Calculated properties

Rb2NaAu3Bi2 in C2/m | HSE | computed least direct gap: 1.06 eV
KV2O4 in C2/m | r²SCAN | formation energy: -2.52 eV/atom
KIrIn2 in Cmcm | r²SCAN | volume: 26.7 Å³/atom
ScPdGe in P-62m | GGA-PBE | density: 7.12 g/cm³ | energy above competing phases: -63 meV/atom | cohesive energy: 4.79 eV/atom | states at Fermi level: 0.63 per eV per atom
Ac2MnFeO6 in P-1 | r²SCAN+U | computed band gap: 0.27 eV
Fe2MnSi in Fm-3m | GGA-PBE | computed band gap: 0.00 eV
Cr4Ge2O9 in C2 | r²SCAN+U | largest atomic moment: 2.42 μB | magnetisation: 0.00 T | lead of parallel spins over the best other order: -32 meV per magnetic atom
CsSbXeCl6 in F-43m | r²SCAN | formation energy: -1.09 eV/atom
V5AlB2 in I4/mcm | r²SCAN | formation energy: -0.49 eV/atom
LiCrS2 in P-3m1 | r²SCAN+rVV10 | volume: 15.5 Å³/atom; vs experiment: volume = 15.57 Å³/atom (diffraction)
ReO3 in P6_3/mmc | GGA-PBE | shear modulus: 116 GPa | Young's modulus: 295 GPa; vs experiment: ReO3 (cubic, Pm-3m): shear modulus = 110.4 GPa (300 K, Hill average from single-crystal elastic constants, ultrasonic pulse)
Mg7Si2O8(OH)6 in P6_3 | G0W0@r²SCAN, before the exciton | computed band gap by G0W0, before the exciton: 8.37 eV
Sr3IrN in Pnma | r²SCAN | density: 6.22 g/cm³ | cohesive energy: 3.81 eV/atom | states at Fermi level: 0.035 per eV per atom
RbGeBr3 in I4/mcm | r²SCAN+rVV10 | shear modulus: 12 GPa | Young's modulus: 31 GPa
PrCo2Ge2 in I4/mmm | GGA-PBE | shear modulus: 59.7 GPa | Young's modulus: 152 GPa
AlCr(BO3)2 in R-3 | GGA-PBE | volume: 8.5 Å³/atom